Computed values

HSE run on NiWSb2 in P63/mmc finished: elastic constant C33 = 235.2 GPa, elastic constant C44 = 121.7 GPa, Poisson's ratio (Hill average) = 0.287, longitudinal speed of sound in a polycrystal = 4.728 km/s, transverse speed of sound in a polycrystal = 2.584 km/s, elastic Debye temperature = 325.1 K
GGA-PBEsol run on ordered SnSe0.6Te0.4 in C2/m, at p = 1.5 GPa finished: volume = 27.4 Å³/atom
r2SCAN+rVV10 run on Pt4ZrSTe9 in Cm finished: calculated band gap = 0.00 eV
GGA-PBEsol run on La2Rh3Cd in R-3m finished: volume = 19.5 Å³/atom
vdW-DF3-opt2 run on ZnAu2Ga in P63/mmc finished: volume = 17.6 Å³/atom
GLLB-SC run on CdClI in P21/m, +1.2% uniaxial strain along [001] (remark: doubtful) finished: hole mass (harmonic mean over directions) = 0.767 m_e
HSE run on Na3TeF in Pm-3m, (001) in-plane biaxial strain of +1.5% finished: density = 3.394 g/cm³, mean distance to the nearest neighbour = 2.549 Å, shortest distance from Na to its first shell of neighbours = 2.326 Å, longest distance from Na to its first shell of neighbours = 2.381 Å, strain normal to the (001) plane = -0.806 %
GW (G0W0@HSE06) run on Kr in P6_3/mmc finished: calculated smallest direct gap = 11.81 eV, median energy of the optical transitions = 17.49 eV [observed: Kr (Fm-3m): band gap 11.6 eV (exciton series limit in absorption and reflection)]
LDA run on CBrN in Pmmn finished: calculated band gap = 4.84 eV
mBEEF run on HfIr5Al4 in P4/mmm, +2.25% uniaxial strain along [001] finished: volume = 13.9 Å³/atom
PET-OMat-S (machine-learned potential) run on CaPb2Te3 in Immm, under uniaxial strain of +0.5% in the [010] direction finished: energy relative to the unstrained cell = 0.248 meV/atom, uniaxial stress, positive in tension = 0.450 GPa
r²SCAN run on Li2Ba2BiSb in Imma, (001) in-plane biaxial strain of -1% finished: energy relative to the unstrained cell = 1.435 meV/atom, mean in-plane stress, positive in tension = -0.629 GPa